Simulation summary

crystal  symmetry  case  observed  method  remark  result
MoSe2  -  ultrathin sheet, on the lattice of MoS2  -  GGA-PBEsol  -  conduction band minimum below the vacuum level 3.82 eV
GaBNP  P-6m2, No. 187  +2.4% uniaxial strain along [11-20]  -  r²SCAN  -  calculated lowest direct bandgap 0.652 eV
rutile TiO2  P42/mnm  -1% biaxial strain in the (001) plane  -  PET-MAD-S 1.6 (machine-learned potential)  -  elastic strain energy 2.386 meV atom⁻¹; average in-plane normal stress (+ tensile, − compressive) -3.740 GPa
MoSeS  -  ultrathin sheet  -  HSEsol  doubtful  E_vac − E_VBM 5.75 eV
diamond cubic Si  -  -  volume 20.02 Å³/atom (298 K, diffraction)  LAK  -  mean atomic volume 20.4 Å³ per atom
ilmenite-type LiNbO3  -  -  LiNbO3 (R3c): band gap 3.9 eV  HSE06@PBE  -  calculated band gap 5.88 eV
HfPdTi  Pnma, No. 62  at 10 GPa  -  GGA-PBE  -  electronic DOS in a window of about ±0.4 eV centered on the Fermi energy 1.091 states/eV per atom
ordered Cd0.2Zn0.8S  R3m, No. 160  -  -  WC  -  m_e* 0.15 m0